Simulation summary

[DFT (PBEsol)] Y2Pt4PbGe (P-6m2, No. 187), 2 + 2 superlattice: E_f = -0.85 eV per atom
[HISS] ReAuGa2 (Pmma): calculated bandgap energy = 0.00 eV
[MS-PBEl] SrNi3 (R-3m): electronic DOS in a window of about ±0.4 eV centered on the Fermi energy = 1.129 states/eV per atom
[DFT (PBEsol)] Al3SbTe2 (I4/mmm, No. 139): electronic DOS in a window of about ±0.4 eV centered on the Fermi energy = 0.301 states/eV per atom
[DFT-LDA] Co2PtPdCu2 (P-4m2, No. 115): magnetic moment per atom = 0.72 μB/atom
[r2SCAN meta-GGA] ZrCuGa (P63/mmc, No. 194): electronic DOS in a window of about ±0.4 eV centered on the Fermi energy = 0.657 states/eV per atom
[PET-OMat-S (machine-learned potential)] LaNiSnSi (Cmcm, No. 63): E_f = -0.74 eV per atom
[DFT (PBEsol)] HfZrCoNi (Amm2, No. 38): E_f = -0.45 eV per atom
[PBEsol+U] Nd2InTl (P4/mmm, No. 123): volume per atom = 31.0 Å³/atom
[SevenNet-0 (machine-learned potential)] RbHTe (P21/m, No. 11): volume per atom = 35.2 Å³/atom
[r2SCAN meta-GGA] NaSrSb (F-43m, No. 216): calculated bandgap energy = 2.01 eV
[r2SCAN meta-GGA] M'-YTaO4 (P2/c): volume per atom = 12.3 Å³/atom [observed: volume 12.22 Å³/atom (diffraction)]
[PBEsol+D3] BaLiCuO2 (Imma, No. 74), 1 + 1 superlattice (remark: doubtful: it includes the strain energy of another functional's geometry): E_f = -1.66 eV per atom
[HSE06 hybrid DFT] perovskite-type RbNbO3 (Amm2, No. 38): ρ_calc = 5.429 g/cm³, mean nearest-neighbour distance = 2.058 angstrom, lattice parameter a = 3.949 angstrom, lattice parameter b = 5.895 angstrom, unit-cell parameter c = 5.949 angstrom, average bond length from Rb to its 12 closest atoms = 2.910 angstrom [observed: a = 3.994, b = 5.822, c = 5.865 Å (orthorhombic perovskite, single crystal, 293 K, single-crystal XRD, on the paper's own axes)]
[DFT (PBEsol)] LiHg2InS4 (I-4, No. 82): m_e* = 0.14 m_0
[HISS] La4Zn2Al (R-3m, No. 166): calculated bandgap energy = 0.00 eV
[r2SCAN meta-GGA] ZnPbBi2 (P4/mmm, No. 123): electronic DOS in a window of about ±0.4 eV centered on the Fermi energy = 0.507 states/eV per atom
[DFT (PBEsol)] PdRhAl4 (P4/mmm, No. 123), 1 + 1 superlattice: electronic DOS in a window of about ±0.4 eV centered on the Fermi energy = 0.449 states/eV per atom
[GW (G0W0 from HSE06)] ScInN2 (P-421m), 2 + 2 superlattice: calculated bandgap energy = 2.78 eV
[SCAN] MAX-phase V2GaC (remark: doubtful: it includes the strain energy of another functional's geometry): E_f = -0.59 eV per atom
[SevenNet-0 (machine-learned potential)] ZnInAsSe (R3m, No. 160): E_f = -0.44 eV per atom
[DFT (PBEsol)] Fe2NiGa inverse Heusler alloy: E_f = -0.19 eV per atom
[r2SCAN meta-GGA] Ba2SrMgSe2S2 (P2/m), 2 + 2 superlattice: m_h* (harmonic average over directions) = 0.588 m_0
[DFT (PBEsol)] CaBiSbO4 (Cm, No. 8), 1 + 1 superlattice: ρ_calc = 6.271 g/cm³, mean nearest-neighbour distance = 2.142 angstrom, lattice parameter a = 11.10 angstrom, lattice parameter b = 3.498 angstrom, unit-cell parameter c = 6.480 angstrom, conventional unit-cell parameter β = 113.8 degrees